Q: What does SCAN+rVV10 give for Sc3GaAl2N6 (space group P3m1) (on the lattice of In3GaAl2N6)?
A: The calculated smallest direct gap is 3.246 eV.

Q: What does vdW-DF-C09 give for beta-AgAlO2?
A: The calculated smallest direct gap is 1.023 eV.

Task: estimate the M06-SX result for SnTe (space group Cmc21).
Answer: calculated smallest direct gap 1.251 eV
Experimentally, SnTe (NaCl type, Fm-3m) has a band gap of 0.18 eV (300 K).

Q: What does DFT (r2SCAN) give for BaSrAl2Ga2O8 (space group P-3) (+1% biaxial strain in the (0001) plane, other dimensions held)?
A: The calculated smallest direct gap is 4.234 eV.

Q: What does DFT (r2SCAN) give for HfZrSnS6 (space group P312) (on the lattice of HfZrSnSe6)?
A: The calculated smallest direct gap is 1.073 eV.

Q: What does HISS give for YNbN2 (space group P63/mmc) (+4.5% biaxial strain in the (0001) plane)?
A: The calculated smallest direct gap is 1.125 eV, the E_strain is 82.33 meV per atom and the mean in-plane normal stress in the tension-positive convention is 23.03 GPa.

Q: What does DD-RSH-CAM give for BiO2 (space group C2/c)?
A: The calculated smallest direct gap is 2.934 eV.
Experiment gives it an optical gap of 2.0 eV (monoclinic, powder, UV-Vis diffuse reflectance).

Task: estimate the SCAN result for Ge6S5Te (space group C2/m) (remark: doubtful: the gap is so narrow that the bands may be crossed or inverted).
Answer: calculated smallest direct gap 0.057 eV

Q: What does B3PW91 give for zinc-blende GaSb (space group F-43m) (at 1.5 GPa)?
A: The calculated smallest direct gap is 1.175 eV.
In the lab, GaSb (zincblende, F-43m) at ambient pressure shows a band gap of 0.81 eV (4 K).

Task: estimate the hybrid DFT (HSE06) result for Sc4Ga3N7 (space group R3m).
Answer: calculated smallest direct gap 2.340 eV

Task: estimate the hybrid DFT (HSE06) result for NaKHgTe (space group F-43m).
Answer: calculated smallest direct gap 1.890 eV

Task: estimate the r2SCAN+rVV10 result for MgZn3Se4 (space group R3m) (on the lattice of CdZn3Se4).
Answer: calculated smallest direct gap 1.818 eV

Task: estimate the mTASK result for Ga3InP3Sb (space group Amm2).
Answer: calculated smallest direct gap 1.345 eV

Q: What does HSE06+D3(BJ) give for InSbSe3 (space group Cmc21) (-1.5% uniaxial strain along [100])?
A: The calculated smallest direct gap is 1.472 eV.
Experiment gives unstrained InSbSe3 (Pnma) a band gap of 0.92 eV (optical measurement).

Task: estimate the HSE12s result for Cu2HgSnSe2Te2 (space group Fmm2) (remark: doubtful).
Answer: calculated smallest direct gap 0.395 eV

Task: estimate the WC result for Al2PSb (space group R3m) (at 4 GPa) (remark: doubtful: the gap is so narrow that the bands may be crossed or inverted).
Answer: calculated smallest direct gap 0.555 eV

Q: What does PBEsol+D3(BJ) give for GeSe2 (space group C2221)?
A: The calculated smallest direct gap is 1.177 eV.
When GeSe2 (P21/c) is measured, the band gap is 2.5 eV (crystalline).

Q: What does HSE06+D3 give for Cd2Ga2S5 (space group P-3m1) (on the lattice of Mg2Ga2S5)?
A: The calculated smallest direct gap is 1.722 eV.

Q: What does hybrid DFT (HSE06) give for Ca4As2BrI (space group R-3m) (+4.5% shear strain between [11-20] and [1-100])?
A: The calculated smallest direct gap is 2.299 eV.

Task: estimate the r2SCAN+D3(BJ)-ATM result for Sr3GeO5 (space group P-43m).
Answer: calculated smallest direct gap 2.898 eV

Task: estimate the TASK result for In2SeS (space group Cm) (-2% uniaxial strain along [010]).
Answer: calculated smallest direct gap 2.409 eV

Q: What does DFT-PBEsol give for Zn4Sn3GeN8 (space group P1) (at 5 GPa)?
A: The calculated smallest direct gap is 0.551 eV.

Q: What does DD-RSH-CAM give for LuScSe2BrCl (space group Pmm2)?
A: The calculated smallest direct gap is 3.410 eV.

Q: What does HSE06+D3(BJ) give for HSbS2 (space group C2/m) (+2.4% biaxial strain in the (010) plane)?
A: The calculated smallest direct gap is 2.189 eV, the E_strain is 3.365 meV per atom and the mean in-plane normal stress in the tension-positive convention is 1.030 GPa.